DFT results

According to HISS, Ga5AlN6 (Cmmm) (-1% biaxial strain in the (001) plane) has a calculated lowest direct bandgap of 3.543 eV.
At the TASK level, ordered In$_{0.75}$Al$_{0.25}$As (P-4m2) shows a calculated lowest direct bandgap of 1.226 eV.
At the rVV10 level, Bi$_{3}$AsSe$_{3}$Te$_{3}$ (R3m) (at the lattice parameters of Bi$_{3}$SbSe$_{3}$Te$_{3}$) shows a calculated lowest direct bandgap of 0.188 eV.
At the evGW0@r²SCAN level, SnHgS$_{2}$ (P3m1) shows a calculated lowest direct bandgap of 2.039 eV.
At the LDA (VWN) level, rock salt SrSe (-3.6% (001) biaxial strain, out-of-plane dimension fixed) shows a calculated lowest direct bandgap of 2.446 eV. Measurements on unstrained SrSe (NaCl structure, Fm-3m) find a smallest direct gap of 4.47 eV (2 K, at X).
At the HSE06 level, Cu$_{2}$SiS$_{3}$ (Imm2) (-0.75% (010) biaxial strain) shows a calculated lowest direct bandgap of 1.293 eV, a strain energy of 0.956 meV per atom and an avg. in-plane stress (+ = tension) of -1.154 GPa. Measurements on unstrained Cu2SiS3 (Cc) find a band gap of 2.56 eV (powder).
At the rVV10 level, chalcopyrite CuGaTe$_{2}$ (uniaxial strain ∥ [001]: +0.75%) shows a calculated lowest direct bandgap of 0.214 eV. In the lab, unstrained CuGaTe2 (chalcopyrite, I-42d) shows a band gap of 1.24 eV (direct).
At the HISS level, K2SCl6 (C2/m) shows a calculated lowest direct bandgap of 3.406 eV.
According to RS-DDH, weberite Sr$_{2}$Sb$_{2}$O$_{7}$ (-2.4% (001) biaxial strain) has a calculated lowest direct bandgap of 5.022 eV.
At the r2SCAN level, Ba2SrPbPt2O6 (Cm) shows a calculated lowest direct bandgap of 1.397 eV.
At the HSE06@PBE level, wurtzite CdSe (P6$_{3}$mc) (under 4 GPa) shows a calculated lowest direct bandgap of 1.559 eV. When CdSe (P63mc) at ambient pressure is measured, the band gap is 1.7 eV (bulk).
At the TASK level, ZrS$_{3}$ (P2$_{1}$/m) (uniaxial strain ∥ [100]: -1%) shows a calculated lowest direct bandgap of 1.964 eV. In experiments on unstrained ZrS3 (ZrSe3 type, P21/m), the smallest direct gap is 2.57 eV (single crystal, E perpendicular to b, optical absorption).